Calculated properties

r2SCAN+D3(BJ) run on TaSnS3Se [Pm, No. 6], gallium atom occupying a tin lattice site, 1 in every 4 substituted finished: near-Fermi-level density of states (DOS, window half-width ≈ 0.4 eV) = 0.289 states/eV per atom
GGA-PBE run on lautite (CuAsS) finished: near-Fermi-level density of states (DOS, window half-width ≈ 0.4 eV) = 0.103 states/eV per atom
rSCAN run on Hf2Ti2CN3 [R-3m, No. 166], neutral nitrogen vacancy (next to 3 Hf and 3 Ti), 32-atom supercell finished: near-Fermi-level density of states (DOS, window half-width ≈ 0.4 eV) = 0.291 states/eV per atom
SCAN run on TaNb2C3 [I4/mmm, No. 139], neutral carbon vacancy (next to 5 Nb and 1 Ta), 30-atom supercell finished: near-Fermi-level density of states (DOS, window half-width ≈ 0.4 eV) = 0.357 states/eV per atom
DFT-LDA run on CoNi3Si8 [Pmmm, No. 47], neutral antisite cobalt on the nickel sublattice (site 2 of 2), 24-atom supercell finished: near-Fermi-level density of states (DOS, window half-width ≈ 0.4 eV) = 0.182 states/eV per atom
DFT-LDA run on Nb3VN4 [P-6m2, No. 187] finished: near-Fermi-level density of states (DOS, window half-width ≈ 0.4 eV) = 0.296 states/eV per atom
GGA-PBEsol run on Ir4SiGe3 [R3, No. 146], gallium atom occupying a silicon lattice site, 1 in every 4 substituted (remark: doubtful) finished: near-Fermi-level density of states (DOS, window half-width ≈ 0.4 eV) = 0.261 states/eV per atom
GGA-PBE run on B2 RuAl finished: near-Fermi-level density of states (DOS, window half-width ≈ 0.4 eV) = 0.754 states/eV per atom, VRH shear modulus G = 106.2 GPa, Young's modulus E in the Hill approximation = 271.4 GPa, C11 = 314.9 GPa, C12 = 148.5 GPa, C44 = 125.0 GPa [lab value: shear modulus 106 GPa (polycrystal, experimental column of Table 8), Young's modulus 271 GPa (polycrystal, experimental column of Table 8)]
DFT-LDA run on Ru2NiAl3 [Cmmm, No. 65], gold atom occupying a ruthenium lattice site, 25% Au doping, +0.75% biaxial strain in the (001) plane finished: near-Fermi-level density of states (DOS, window half-width ≈ 0.4 eV) = 0.355 states/eV per atom
PW91 run on CoCuAl4 [P4/mmm, No. 123] finished: near-Fermi-level density of states (DOS, window half-width ≈ 0.4 eV) = 0.525 states/eV per atom
GGA-PBE run on LiMg2Ga [Fm-3m, No. 225], neutral nitrogen interstitial defect, 32-atom supercell finished: near-Fermi-level density of states (DOS, window half-width ≈ 0.4 eV) = 0.208 states/eV per atom
r2SCAN+D3(BJ) run on Ge3C2S2 [P3] (remark: doubtful: the cell's symmetry or starting geometry may have kept it from a lower structure) finished: near-Fermi-level density of states (DOS, window half-width ≈ 0.4 eV) = 0.157 states/eV per atom
GGA-PBE run on Mg3Cu2Ag3 [C222, No. 21] finished: near-Fermi-level density of states (DOS, window half-width ≈ 0.4 eV) = 0.280 states/eV per atom
GGA-PBEsol run on VOCl, nanosheet finished: near-Fermi-level density of states (DOS, window half-width ≈ 0.4 eV) = 0.746 states/eV per atom, spin polarization around the Fermi energy = 98.36 %, highest spin moment of any atom = 1.797 Bohr magnetons
rev-vdW-DF2 run on NiAl2 [I4/mmm, No. 139] finished: near-Fermi-level density of states (DOS, window half-width ≈ 0.4 eV) = 0.280 states/eV per atom
GGA-PBEsol run on Hf3ZnCo2Ga3 [P-6] finished: near-Fermi-level density of states (DOS, window half-width ≈ 0.4 eV) = 0.451 states/eV per atom